TiWMn (I4mm, #107), biaxially strained by +2% in the (110) plane | r²SCAN | unit-cell edge length a 3.003 angstrom | cell parameter along the c axis 9.597 angstrom | mass per unit volume 11.01 g cm⁻³ | avg. NN distance rNN 2.555 angstrom | shortest Ti–X distance (X in the first shell) 2.597 angstrom | longest Ti–X distance (X = first-shell neighbor) 3.248 angstrom
ordered HgS0.5Te0.5 (I-42d, #122) | GGA-PBEsol | isotropic shear modulus μ (Hill approximation) 14.57 GPa | polycrystalline Young's modulus (Hill) 39.83 GPa | elastic stiffness constant C11 60.82 GPa | elastic stiffness constant C12 44.10 GPa | elastic stiffness constant C13 44.50 GPa | elastic stiffness constant C33 60.23 GPa
EuRuC2 (Cmcm) | PBE+U | unit-cell edge length a 4.744 angstrom | lattice parameter b 6.024 angstrom | cell parameter along the c axis 8.632 angstrom
FeGaO4 (I41md, #109), biaxially strained by -0.8% in the (001) plane | r²SCAN | unit-cell edge length a 6.216 angstrom | cell parameter along the c axis 5.820 angstrom | mass per unit volume 5.599 g cm⁻³ | avg. NN distance rNN 1.826 angstrom | shortest Ga–X distance (X in the first shell) 1.904 angstrom | longest Ga–X distance (X = first-shell neighbor) 1.959 angstrom
IrSn4 (Ccce, #68), biaxially strained by -2.4% in the (010) plane | r²SCAN | mean atomic volume 22.6 Å3/atom [expt.: unstrained IrSn4 (I41/acd): volume = 22.66 Å³/atom (diffraction)]
Mg2Pt9Ru (P4/mmm, #123) | r²SCAN | mean atomic volume 15.1 Å3/atom
Sc2InGaO6 (R3, #146), +1.5% [11-20] uniaxial strain | GGA-PBEsol (remark: doubtful) | hole effective mass mh* harmonically averaged over directions 1.856 m0
CsRuO3 (P21/c, #14) | GGA-PBEsol (remark: not the ground state; doubtful) | largest atomic spin magnetic moment 0.459 μB
MoZr2Se3Te3 (P3m1, #156) | HSE | DOS within ~0.2 eV of EF 0.172 states/eV per atom
CoNi2InSb (P3m1, #156) | r2SCAN+rVV10 | mean atomic volume 15.1 Å3/atom
PtV2S6 (C2/m, #12) | LDA | DOS within ~0.2 eV of EF 0.209 states/eV per atom
NOBrF4 (I4cm, #108), under 1 GPa | PET-OMAD-S+D3(BJ) (machine-learned potential) | mean atomic volume 14.1 Å3/atom
Rh5Al3 (Cmmm), +2% biaxial strain in the (010) plane, other dimensions held | CHGNet 0.3.0 (machine-learned potential) | strain energy Es 15.57 meV per atom | average in-plane stress (tensile positive) 8.605 GPa
Hf2Ti4NiSb (Pm, #6) | GGA-PBEsol | mean atomic volume 17.1 Å3/atom
KSnAs (P63mc, #186), biaxially strained by -2% in the (10-10) plane | GGA-PBEsol | hole effective mass mh* harmonically averaged over directions 0.299 m0 | strain energy Es 4.425 meV per atom | average in-plane stress (tensile positive) -1.162 GPa
MgSnP2O8 (C2/m), -0.5% biaxial strain in the (010) plane | HSE | calculated energy gap 4.94 eV
C36H30N4 (P-1, #2) | B1WC | calculated minimum direct energy gap 1.318 eV
GaIn4AsP4 (R3m, #160) | r²SCAN | calculated energy gap 0.83 eV
BaLaMnRuO6 (I-4, #82) | GGA-PBEsol (remark: doubtful: a missing or small moment may come from starting with too little spin, or none) | formation energy from the elements -2.29 eV atom⁻¹
CsKSeF6 (P312, #149) | HSE | formation energy from the elements -2.26 eV atom⁻¹
Sc2IrAgAl4 (Amm2), -1.5% biaxial strain in the (010) plane | WC | DOS within ~0.2 eV of EF 0.473 states/eV per atom
GdZrSb (I4/mmm, #139), under 4 GPa | PBEsol+SOC | calculated energy gap 0.00 eV
CuZn2P2O8 (P-1, #2), biaxially strained by -3.6% in the (100) plane | GGA-PBEsol | largest atomic spin magnetic moment 0.618 μB | strain energy Es 15.06 meV per atom | average in-plane stress (tensile positive) -5.907 GPa
NpSbSe (P4/nmm, #129) | MVS | DOS within ~0.2 eV of EF 1.470 states/eV per atom | spin polarization ratio near the Fermi energy 63.23 % | largest atomic spin magnetic moment 1.929 μB